DFT results

We ran r2SCAN on SrPd2In in P63/mmc and found that its magnetization M is 0.00 μB/atom. When the titanium silver carbide Ti4AgC3 in P6_3/mmc, No. 194 is calculated with r2SCAN, the formation enthalpy is -0.78 eV/atom. We ran r2SCAN on SrGa2As2 in P2/m and found that its electronic contribution to the dielectric constant from r2SCAN is 11.51. We ran r2SCAN+rVV10 on Bi4InTe7 in P-3m1 and found that its crystal density is 7.50 g/cc, its energy relative to the most stable decomposition products is 19 meV/atom, its E_coh per atom is 2.81 eV/atom and its density of states at the Fermi energy is 0.33 per eV per atom. When GaAlSbAs in R3m, No. 160 is calculated with r2SCAN+rVV10, the crystal density is 4.72 g/cc, the energy relative to the most stable decomposition products is 104 meV/atom and the E_coh per atom is 3.46 eV/atom. When the chromium titanium nitride CrTiN2 in R-3m, No. 166 is calculated with r2SCAN+rVV10, the crystal density is 5.82 g/cc, the energy relative to the most stable decomposition products is 30 meV/atom, the E_coh per atom is 6.01 eV/atom and the density of states at the Fermi energy is 0.25 per eV per atom. We ran r2SCAN on the (01-1) surface of Bi16O16(SO3)7(SeO3) in P1 and found that its surface energy is 0.46 J/m^2. We ran PBEsol on PbCu2SiS4 in P3_221, No. 154 and found that its shear modulus is 28 GPa and its Young modulus is 73 GPa. When eta-trimanganese dinitride(110) is calculated with r2SCAN, the workfunction is 3.54 eV. We ran r2SCAN on beryllium in an interstitial position (Be_i) in intermetallic Pd7In in I4/mmm, No. 139 and found that its binding energy (BE) of one additional Be atom is 0.68 eV, its volume change on inserting one Be atom is 10.6 Å3 and its change in the cell's net magnetic moment due to a single beryllium interstitial is 0.00 μ_B. We ran a search for surface states (r2SCAN) on Ga4Al2O9 in P-3c1 (face: (0 0 1), atoms: as cut) and found that its calculated Eg(surface) is 0.92 eV. When the chromium selenide Cr7Se8 in C2/m, No. 12 is calculated with r2SCAN, the formation enthalpy is -0.76 eV/atom. We ran r2SCAN on intermetallic Y3Pd5 in P-62m, No. 189 and found that its formation enthalpy is -0.91 eV/atom. When rocksalt scandium monoantimonide(100) is calculated with RPBE, the E_ads(N) from RPBE is 0.69 eV. When the (11-22) surface of Nb2Co3Ge in P63/mmc is calculated with r2SCAN, the workfunction is 4.26 eV. When intermetallic MgPdZn2 in I4/mmm, No. 139 is calculated with r2SCAN+rVV10, the magnetization M is 0.00 μB/atom. When In3GaP4 in P-43m is calculated with QSGW with the vertex, the vertex-corrected QSGW band gap is 1.64 eV and the minimum direct band gap from QSGW with vertex corrections is 1.64 eV. Experimentally, In0.75Ga0.25P (P63mc) has a band gap of 1.6 eV (nanostructure, 10 K, photoluminescence assigned to band-to-band emission). When the (01-1) surface of NaLi15Ta16O48 in P-1 is calculated with r2SCAN (remark: perhaps lowered by a distortion), the surface energy is 1.01 J/m^2. We ran r2SCAN on the calcium palladium silicide CaPd2Si2 in I4/mmm, No. 139 and found that its bulk elastic modulus is 115 GPa. When CuSn12Si16As3 in P1, No. 1 is calculated with r2SCAN, the magnetization M is 0.00 μB/atom. We ran the study of a defect (r2SCAN, against HSE06's band edges) on interstitial As in InS in I4/mmm and found that its defect formation energy (DFE) with EF at the center of the band gap, under defect-favoring growth conditions is 2.83 eV and its midgap interstitial formation energy E_form relative to the elemental phase is 2.18 eV. We ran r2SCAN+rVV10 on Pr12Si5Se28 in P1, No. 1 and found that its mean atomic volume is 26.1 Å³/atom. We ran HSE06 on the potassium yttrium copper sulfide KY2CuS4 in Cmcm, No. 63 and found that its calculated Eg^dir is 2.05 eV and its calculated band-gap energy (incl. SOC) is 1.89 eV. When the (01-2) surface of Tc3Fe9Co in P1 is calculated with r2SCAN, the surface energy is 2.73 J/m^2. We ran r2SCAN+rVV10 on the strontium selenide Sr4Se3 in R-3m, No. 166 and found that its interlayer sliding barrier is 3.76 meV/Å² and its interlayer sliding barrier (at the harder gap if there are two) is 3.76 meV/Å². When intermetallic Zr6Mn7 in C2/m, No. 12 is calculated with r2SCAN (remark: 34% if the elements aren't told apart), the surface area fraction of the dominant form on the equilibrium crystal shape is 13 %. When KNa2 in Fd-3m is calculated with r2SCAN+rVV10, the mean atomic volume is 48.5 Å³/atom. When KNa2 (P63/mmc) is measured, the volume is 49.76 Å³/atom (diffraction). When Ca2SbH(211) in P4/nmm, No. 129 is calculated with r2SCAN, the surface energy is 0.67 J/m^2. When Sr4Sn5GeO16 in Cm is calculated with r2SCANh, the mean atomic volume is 14.8 Å³/atom. When the titanium tungsten carbide Ti4WC5 in R-3m, No. 166 is calculated with r2SCAN, the elongation of the equilibrium crystal shape is 1.01, the ECS flatness is 1, the surface area fraction of the dominant form on the equilibrium crystal shape is 100 %, the average surface energy of the equilibrium crystal shape is 1.621 J/m^2, the formation energy of a 5-nanometer particle is -0.644 eV/atom and the Wadell sphericity of the Wulff polyhedron is 0.81. We ran HSE06 (on a learned potential's structures, which DFT didn't relax again where its forces were small, with any size correction from that potential's own relaxations, and in HSE06's lattice) on the aluminum titanium oxide Al4TiO8 in C2/m, No. 12 and found that its lowest barrier to long-range interstitial Cu migration with the HSE06 hybrid functional is 0.073 eV. We ran r2SCAN+rVV10 on the magnesium cadmium telluride MgCdTe2 in I-42d, No. 122 and found that its shear modulus is 13 GPa and its Young modulus is 36 GPa.